Computed values

barium vanadium oxide BaV5O8 (#83) by PBEsol => incompressibility 199 GPa
intermetallic VAu (#123) by r2SCAN (remark: not the ground state; doubtful) => theoretical density 13.53 g/cm^3, mean NN distance 2.721 Å, lattice parameter a 2.721 Å, cell length c 4.111 Å, mean bond length between the Au site and its 12 nearest neighbours 2.784 Å
wurtzite indium(III) antimonide (#186), 1 GPa by HSE06 => calculated direct gap Eg,dir 0.444 eV [experiment: InSb (F-43m) at ambient pressure: band gap = 0.17 eV (298 K, direct)]
C14H10N4O4 (#2), 1 GPa by HISS => calculated direct gap Eg,dir 4.866 eV
zinc manganese chromium oxide ZnMn2CrO6 (#146) by TM (remark: doubtful: it includes the strain energy of another functional's geometry) => ΔEf -1.81 eV/atom
uranium palladium silicide UPd2Si2 (#139) by PET-OMat-S (machine-learned potential) => incompressibility 136 GPa
BaGe7P12 (R-3), +1% biaxial strain in the (0001) plane by HSE06 => calculated direct gap Eg,dir 1.752 eV
Mn3PO7 (R3m) by SevenNet-0 (machine-learned potential) => elastic constant C44 15.22 GPa, Poisson's ratio from the Hill-averaged bulk and shear moduli 0.443, longitudinal wave velocity of the polycrystalline aggregate 5.510 km/s, transverse acoustic velocity vT in polycrystalline form 1.768 km/s, Debye temperature ΘD from the average sound velocity 259.5 K
Mn3PbGe2 (P6/mmm) by PBEsol => average DOS within approximately ±0.2 eV of the Fermi level 0.483 states/eV per atom, DOS spin polarization near EF -24.95 %, largest atomic spin magnetic moment 2.019 μ_B, magnetocrystalline anisotropy energy density (positive for an easy axis) -0.907 MJ/m³, element-resolved orbital moment for the most magnetic element 0.020 μ_B, Voigt–Reuss–Hill shear modulus 82.66 GPa
ZrO2 (Pca21), +3% biaxial strain in the (010) plane by r2SCAN => volume 11.9 Å^3/atom [experiment: unstrained ZrO2 (Pca21): volume = 11.28 Å³/atom (diffraction)]
Ta6Ni7 (R-3m) by HSE06 => volume 13.6 Å^3/atom
PdIn2Br4Cl2 (I4/mmm), -1.5% uniaxial strain along [001] by HSE06 => volume 29.7 Å^3/atom